According to r2SCAN+D3(BJ), AuF2 (Cmce, #64) has a volume of 15.2 Å³ per atom.
At the HSE06 hybrid DFT level, the scheelite-type VScO4(001) surface (5.3 Å thick film) shows a calculated band gap of 4.71 eV. As measured, bulk VScO4 (I41/amd) has an optical gap of 3.49 eV (77 K, lowest band of the luminescence excitation spectrum).
According to mBEEF, the ZrY2As3(110) surface (I4/mmm, #139) (11.2 Å thick film) (remark: doubtful: it includes the strain energy of another functional's geometry) has a surface energy of 0.55 J/m².
At the r2SCAN meta-GGA level, the CuYO3(010) surface (Pbcm, #57) (6.1 Å thick film) shows an ionization potential of 5.62 eV.
According to PET-OMat-S (machine-learned potential), the ordered ScAs0.5Sb0.5(11-20) surface (R-3m, #166) (3.9 Å thick film) has a surface energy of 0.91 J/m².
According to r2SCAN+D3(BJ), WZn2MgO6 (R3, #146) has a calculated widest gap near the Fermi level of 3.044 eV and a calculated gap between filled and empty levels of 3.044 eV.
According to EAM (force field), the NiCoZr4(100) surface (I422, #97) (9.5 Å thick film) has a surface energy of 2.12 J/m².
According to HSE06 hybrid DFT, the NiSiSe(010) surface (Pca21, #29) (11.4 Å thick film) has a calculated band gap of 0.56 eV.